Calculated properties

Calculations on YCuOTe in Pmm2, #25 with PBEsol (remark: without LO-TO splitting) yield a highest zone-center phonon of 449 cm⁻¹. With LDA, we obtain for zinc-blende CdTe in F-43m, #216 (-1.5% uniaxial strain along [111]) (remark: without LO-TO splitting) a highest zone-center phonon of 157 cm⁻¹. In the lab, unstrained CdTe (F-43m) shows a highest zone-centre phonon of 141 cm⁻¹ (Raman scattering). Calculations on ordered Si0.5Ge0.25Sn0.25 in P3m1, #156 with PW91 (remark: without LO-TO splitting) yield a highest zone-center phonon of 368 cm⁻¹. With PBE+D3(BJ), we obtain for ordered MoS1.5Te0.5 in P3m1, #156 (+0.75% uniaxial strain along [0001]) (remark: without LO-TO splitting) a highest zone-center phonon of 451 cm⁻¹. Calculations on CsCl-type LiAg in Pm-3m, #221 (+2% uniaxial strain along [110]) with PET-OMat-S (machine-learned potential) (remark: without LO-TO splitting) yield a highest zone-center phonon of 312 cm⁻¹. Calculations on K3Mo2Cl9 in P63/mmc, #194 with PBE (remark: without LO-TO splitting) yield a highest zone-center phonon of 340 cm⁻¹. Calculations on MgCdSn2O6 in R3 with PBE (remark: without LO-TO splitting) yield a highest zone-center phonon of 589 cm⁻¹. With MACE-MPA-0 (machine-learned potential), we obtain for MnB2 in P6/mmm, #191 (on the lattice of TiB2) (remark: without LO-TO splitting) a highest zone-center phonon of 777 cm⁻¹.